Calculated properties

| Formula | Space group | System | Functional | Remark | Result | experimental value |
|---|---|---|---|---|---|---|
| Ba8Mn8O21 | C2 | - | r2SCAN | - | magnetic moment 0.0 μB/atom | - |
| Pt₂Au₂ZrO₅ | R3m | - | r2SCAN | - | density 11.26 g/cm³; energy above competing phases 285 meV/atom; cohesive energy 4.94 eV/atom; states at Fermi level 0.31 per eV per atom | - |
| Mg₂Be(CN₂)₃ | Pc | - | HSE06 | - | calculated band gap 4.9 eV | - |
| TlGaSe₂ (thallium gallium diselenide) | C2/c | (100) slab | r²SCAN+rVV10 | - | surface energy 0.3 J/m2 | - |
| layered perovskite Sr₂MoO₄ | I4/mmm | - | r²SCAN+Gutzwiller | - | mass enhancement by the Gutzwiller approximation 1.08; root-mean-square local moment along one axis by the Gutzwiller approximation, on the most magnetic site 1.62 μB | - |
| V2O5 | P21/c | - | HSE06 | - | calculated band gap 2.5 eV | V2O5 (orthorhombic layered (Pmmn)): optical gap 2.38 eV (optical reflectance) |
| NaHgAs | P-62m | (20-21) slab | r²SCAN+rVV10 | perhaps lowered by a distortion | surface energy 0.5 J/m2 | - |
| U₃N₅ | P2₁/c | - | r2SCAN | - | formation energy -1.7 eV/atom | - |
| Cr₂GaC (chromium gallium carbide) | P6₃/mmc | - | r2SCAN | - | density 6.50 g/cm³; energy above competing phases -36 meV/atom; cohesive energy 4.46 eV/atom; states at Fermi level 0.37 per eV per atom | density 6.81 g/cm³ (theoretical density from lattice parameters) |
| α-CF4 | C2/c | - | G0W0@r²SCAN, before the exciton | - | calculated band gap by G0W0, before the exciton 15.44 eV | - |
| SrZnSn₅ | Cc | - | r2SCAN | - | density 5.53 g/cm³; cohesive energy 3.02 eV/atom | - |
| V2Sn | I4/mmm | - | r2SCAN | - | calculated least direct gap 0.71 eV; calculated band gap with spin-orbit coupling 0.52 eV | - |
| NbOF | P2/m | - | r2SCAN | the magnetic order is undecided | largest atomic moment 0.40 μB; magnetisation 0.00 T; size of the spin polarisation at Fermi level 0.00 %; lead of parallel spins over the best other order -3 meV per magnetic atom | - |
| Cu₂Ge₂MoTe₅ | P-1 | - | r²SCAN+rVV10 | - | formation energy -0.1 eV/atom | - |
| TeS₇ | P2₁ | - | r²SCAN+rVV10 | - | density 2.61 g/cm³; energy above competing phases 32 meV/atom; cohesive energy 2.97 eV/atom | - |
| KSeO2F | Pnma | - | r2SCAN | - | volume 18 Å³/atom | - |